DFT results

Task: estimate the OFR2 result for PbGe2H6 in C2/m (remark: doubtful: it includes the strain energy of another functional's geometry).
Answer: formation energy 0.3 eV/atom

Q: What does HSE06 give for trigonal MoSe2Te4V2 in P3m1, no. 156?
A: The largest spin moment on one atom is 1.388 μB.

Task: estimate the rev-vdW-DF2 result for MgCN2 in R-3m (-3% uniaxial strain along [0001]).
Answer: volume 11 Å³/atom

Task: estimate the MACE-MPA-0 (machine-learned potential) result for monoclinic FeNi6Pt2 in C2/m, no. 12.
Answer: bulk modulus 216 GPa

Task: estimate the r²SCAN-L result for tetragonal Bi2InZn2 in I4/mmm, no. 139.
Answer: density of states within about 0.2 eV of the Fermi level 0.343 states/eV per atom

Q: What does PBEsol give for tetragonal Co2Ge2Nb in P4/mbm, no. 127?
A: The theoretical band gap is 0.0 eV.

Task: estimate the LDA (VWN) result for hexagonal AlO3Sc in P6_3/mmc, no. 194.
Answer: hole mass (harmonic mean over directions) 0.833 m_e

Q: What does PBEsol give for monoclinic AlCu2GaO2Se2 in C2, no. 5?
A: The density of states within about 0.2 eV of the Fermi level is 0.060 states/eV per atom.

Q: What does r2SCAN give for L21 Co2FeIn?
A: The density is 9.140 g/cm³, the mean distance to the nearest neighbour is 2.573 Å, the lattice constant a is 5.941 Å and the mean distance from the In site to its 8 nearest neighbours is 2.573 Å.
Experimentally, it has a = 5.716 Å (diffraction).

Task: estimate the PBEsol result for HfZr3Co4Pt4In4 in P-43m (spins tetrahedral) (remark: doubtful).
Answer: energy relative to the parallel start 7.194 meV per Co atom

Task: estimate the HSE06 result for trigonal Ba2PbTe3 in P-3m1, no. 164 ((0001) biaxial strain, ε = -1%).
Answer: mean electron effective mass 0.27 m_e

Task: estimate the PET-OMat-S (machine-learned potential) result for hexagonal CInW2 in P6_3/mmc, no. 194.
Answer: formation energy 0.2 eV/atom